Simulation summary

HSE03 predicts that Cd2Mn2SeTe3 (P3m1) (remark: not the ground state) has a computed band gap of 1.3 eV.

HLE16 predicts that AgPbSb (F-43m) has a computed band gap of 0.2 eV.

r2SCAN gives CdGaSbTe (R3m) a computed band gap of 0.2 eV.

HSE06+D3(BJ) predicts that Sn3Pt2S8Se2 (P3m1) (uniaxially strained by -1.5% along [11-20]) has a computed band gap of 0.9 eV.

WC predicts that SrPdCd (P-6m2) has a computed band gap of 0.0 eV.

r2SCAN gives ZnAlBiS (R3m) a computed band gap of 0.0 eV.

DD-r2SCANH gives BaO (P6_3/m) a computed band gap of 3.8 eV. Experimentally, BaO (rocksalt, Fm-3m) has a band gap of 4.0 eV.

HSE06 gives Ca2Al3SnGe4 (Cm) a computed band gap of 0.0 eV.

HSE06 predicts that AgAlO2 (I-42d) has a computed band gap of 2.3 eV. Experimentally, AgAlO2 (Pna21) has a band gap of 2.83 eV.

DD-PBE0 predicts that ScAlN2 (R3m) has a computed band gap of 4.2 eV.

optB86b-vdW gives Au2ZrAl (P4/mmm) a computed band gap of 0.0 eV.

TM gives Ta3Pd (Pm-3n) a computed band gap of 0.0 eV.

DD-r2SCANH predicts that Sr2CP2ClBr (Cm) has a computed band gap of 2.9 eV.

r2SCAN50 gives SiGe3 (R3m) (+1.5% equibiaxial strain in (0001)) a computed band gap of 2.8 eV.

r2SCAN gives VO4 (C2/c) a computed band gap of 1.6 eV.

LAK gives Sr2HgP2 (I4/mmm) a computed band gap of 0.7 eV.